* MnRh2Al3 in P4/mmm, +0.75% biaxial strain in the (001) plane: r²SCAN cell volume per atom 13 Å^3/atom
* Sc3GaO in Pm-3m: PET-OMAD-S (machine-learned potential) cell volume per atom 16 Å^3/atom
* InGaAs<sub>2</sub> in Cm, biaxially strained by -0.75% in the (001) plane: GGA-PBEsol lowest zone-centre optic mode frequency (negative when imaginary) 37.36 cm^-1
* Cd<sub>2</sub>HfO<sub>4</sub> in C2/m, biaxially strained by +0.75% in the (001) plane: r2SCAN+rVV10 theoretical band-gap energy 2.3 eV
* ZrPd3 in Pm-3m: HSE theoretical band-gap energy 0.0 eV
* Ca<sub>4</sub>BiTe<sub>2</sub>Br in I4/mmm: r²SCAN unit cell dimension a 6.339 Å, cell length c 12.86 Å, mass per unit volume 4.526 g/cc, mean nearest-neighbour distance 3.143 Å, Te–neighbour distance averaged over the 6 closest atoms 3.186 Å
* SrAg4Sb2 in R-3m, +1% uniaxial strain along [11-20]: r²SCAN cell volume per atom 24 Å^3/atom; vs lab value: unstrained SrAg4Sb2 (R-3m): volume = 23.19 Å³/atom (295 K, diffraction)
* Zn<sub>5</sub>S<sub>2</sub>SeTe<sub>2</sub> in Cm, biaxially strained by +1% in the (001) plane: r²SCAN cell volume per atom 24 Å^3/atom